{"formula": "CsCl-type PdMg", "sg": "Pm-3m", "experiment": "volume = 15.19 Å³/atom (diffraction)", "xc": "WC", "average volume per atom [Å³/atom]": 15.6}